formula & space group & system & functional & remark & result & measured \\
\hline
Ca$_{2}$BiH & P$\bar{6}$m2 & at 6 gigapascals & LDA & - & V/N 28.3 Å^3/atom & - \\
ordered In$_{0.75}$Ga$_{0.25}$Se & P3m1 & -0.5% axial strain in the [1$\bar{1}$00] direction & MACE-MPA-0+D3(BJ) (machine-learned potential) & - & V/N 28.9 Å^3/atom & - \\
CrI$_{2}$ & P2$_{1}$ & (010) biaxial strain, ε$_{∥}$ = +4.5%, ε$_{⊥}$ = 0 & HSE & - & largest local spin magnetic moment μ$_{spin}$ 3.834 μB & unstrained CrI2 (Cmc21): ordered moment 2.95 μB (for Cr, 8 K, time-of-flight neutron powder diffraction) \\
Mn3Ge & Pm-3m & on the lattice of Ni3Ge & GGA-PBE & - & DOS near E$_{F}$ (about ±0.2 eV) 1.050 states/eV per atom; mean Fermi velocity ⟨v$_{F}$⟩ 1.958 10⁵ m/s; degree of spin polarisation around E$_{F}$ 61.76 %; largest local spin magnetic moment μ$_{spin}$ 1.683 μB; Drude plasma energy ħω_p averaged over directions 3.528 eV; orientation-averaged ρλ product 10.18 10⁻¹⁶ Ω m² & Mn3Ge (P63/mmc): ordered moment 2.5 μB (for Mn, roughly, at 100 K, by neutron diffraction, on a powder) \\
Cu2HgSnSe4 & I-4 & +2% biaxial strain in the (001) plane & PBEsol+D3(BJ) & - & elastic strain energy 2.801 meV/atom; mean in-plane normal stress in the tension-positive convention 0.929 GPa & - \\
tetradymite-type Sb$_{2}$SeTe$_{2}$ & - & (0001) biaxial strain, ε = +0.8% & PBE+D3(BJ) & without LO-TO splitting & highest optical phonon frequency at Γ 177 cm-1 & unstrained Sb2SeTe2 (rhombohedral tetradymite-type, R-3m): highest zone-centre phonon 168 cm⁻¹ (300 K, polarised micro-Raman) \\
ordered Zn$_{0.25}$Cd$_{0.75}$Se & P$\bar{4}$3m & - & PBEsol+D3(BJ) & - & V/N 25.7 Å^3/atom & - \\
FeCo$_{2}$Sn$_{3}$ & Cmmm & - & GGA-PBEsol & - & V/N 16.6 Å^3/atom & - \\
Pb$_{2}$Bi$_{2}$Se$_{5}$ & P$\bar{3}$m1 & (0001) biaxial strain, ε = +1% & rev-vdW-DF2 & - & V/N 29.3 Å^3/atom & - \\
ordered Ta$_{0.5}$Nb$_{0.5}$WC$_{2}$ & P2/m & (100) biaxial strain, ε = -1% & GGA-PBE & - & V/N 10.7 Å^3/atom & - \\
BaCuF4 & Cmc21 & - & GGA-PBEsol & - & maximum first-shell bond length around copper 2.159 Å & - \\
CoFe$_{2}$Ni & P3m1 & cell parameters taken from CoPd$_{2}$Ni & GGA-PBEsol & - & net magnetization 1.93 μB/atom & - \\
BN & P$\bar{6}$m2 & - & LDA & - & electron band mass 0.81 m_0 & - \\
2H-AlN & - & - & GGA-PBE & - & V/N 10.7 Å^3/atom & volume 10.43 Å³/atom (diffraction) \\
Zn$_{2}$ScAl$_{3}$O$_{8}$ & Cm & - & revPBE & doubtful: it includes the strain energy of another functional's geometry & ΔE$_{f}$ -2.50 eV atom⁻¹ & - \\
B2 LuHg & - & - & r²SCAN & - & V/N 23.8 Å^3/atom & volume 23.46 Å³/atom (diffraction) \\
Pb$_{4}$SnS$_{2}$Te$_{3}$ & C2/m & - & PET-OMat-S (machine-learned potential) & without LO-TO splitting & highest optical phonon frequency at Γ 162 cm-1 & - \\
Ba3ZrSn2O9 & P4/mmm & at 6 GPa & GGA-PBEsol & - & lattice parameter a 4.113 Å; cell length c 12.27 Å; D$_{calc}$ 7.080 g cm⁻³; mean nearest-neighbour (NN) spacing 2.214 Å; minimum first-shell coordination distance d$_{min}$ of O 2.031 Å; maximum first-shell bond length around oxygen 2.069 Å & - \\
2H-SnS$_{2}$ & - & sheared by +5.4% between the [1$\bar{1}$00] and [0001] axes & PET-OMat-S+D3(BJ) (machine-learned potential) & - & lowest zone-centre optic mode frequency (negative when imaginary) 195.8 cm-1 & - \\
ordered GeS$_{0.5}$Se$_{0.5}$ & Pmn2$_{1}$ & - & HSE06@PBE & - & calculated band-gap energy 1.31 eV & GeS0.5Se0.5 (alloy, Pnma): band gap 1.38 eV (polarised absorption and photoreflectance) \\
WSiC$_{2}$ & R3m & - & PET-OMat-S (machine-learned potential) & - & V/N 11.7 Å^3/atom & - \\
GaTe & - & sheet, both in-plane lattice constants changed by +3% & GGA-PBEsol & - & lowest zone-centre optic mode frequency (negative when imaginary) 40.61 cm-1 & - \\
Ru$_{3}$Ni & Immm & at 4.5 gigapascals & GGA-PBEsol & - & DOS near E$_{F}$ (about ±0.2 eV) 1.089 states/eV per atom; mean Fermi velocity ⟨v$_{F}$⟩ 3.509 10⁵ m/s & - \\
NbWMo2Se8 & Imm2 & - & PBE+D3(BJ) & - & ΔE$_{f}$ -0.69 eV atom⁻¹ & - \\
Cs2SiP2 & Ibam & -1% uniaxial strain along [010] & GGA-PBEsol & - & lattice parameter a 7.412 Å; lattice parameter b 13.93 Å; cell length c 6.145 Å; D$_{calc}$ 3.725 g cm⁻³; mean nearest-neighbour (NN) spacing 2.746 Å; minimum first-shell coordination distance d$_{min}$ of Si 2.279 Å & Cs2SiP2 (Ibam): a = 14.127, b = 7.462, c = 6.196 Å (published cell from J. Less-Common Met. 175, on the paper's own axes) \\
BAlSb$_{2}$ & R3m & - & GGA-PBE & doubtful & DOS near E$_{F}$ (about ±0.2 eV) 0.048 states/eV per atom & - \\
SbI3 & P-31m & - & rev-vdW-DF2 & - & V/N 42.3 Å^3/atom & SbI3 (R-3): volume 42.20 Å³/atom (diffraction) \\
VI$_{2}$ & P$\bar{3}$m1 & - & PET-OMat-S+D3(BJ) (machine-learned potential) & - & VRH shear modulus G 14.95 GPa; VRH Young's modulus 36.93 GPa; second-order elastic constant C$_{11}$ 66.13 GPa; second-order elastic constant C$_{12}$ 15.61 GPa; second-order elastic constant C$_{13}$ 10.24 GPa; second-order elastic constant C$_{33}$ 26.50 GPa & - \\
Al$_{2}$NP & R3m & - & LDA & - & ΔE$_{f}$ -0.79 eV atom⁻¹ & - \\
strontium cobalt tantalum oxide (Sr3CoTaO7) & Aea2, #41 & - & PBE+U & - & net magnetization 0.00 μB/atom & - \\
Pt$_{6}$GeSi$_{2}$ & P31m & at 4 gigapascals & GGA-PBEsol & - & volumetric change -2.075 % & - \\
BaTiO$_{3}$ & Cmcm & at 4 gigapascals & PBEsol+U & doubtful: it includes the strain energy of another functional's geometry & enthalpy with the Pm$\bar{3}$m phase taken as zero 239.3 meV/atom & - \\